Computed values

Formula & Space group & Method & Shear modulus [GPa] & Young's modulus [GPa] & measured \\
\hline
AlTi$_{3}$ & I4/mmm & DFT-r2SCAN & 66 & 165 & AlTi3 (P63/mmc): shear modulus = 59 GPa; AlTi3 (α2, P63/mmc): Young's modulus = 145 GPa \\